Simulation summary

HSE06+D3(BJ) run on LaHBr₂ (P6₃/mmc) finished: volume = 24.1 Å³ per atom
r²SCAN run on Sc2TiCu3 (Cmmm) finished: volume = 16.1 Å³ per atom
MS0 run on anhydrous magnesium sulfate (I-4) finished: volume = 17.3 Å³ per atom [experiment: MgSO4 (Pnma): volume 11.35 Å³/atom (diffraction)]
PBEsol run on KLi5Bi2 (P3m1) finished: volume = 25.5 Å³ per atom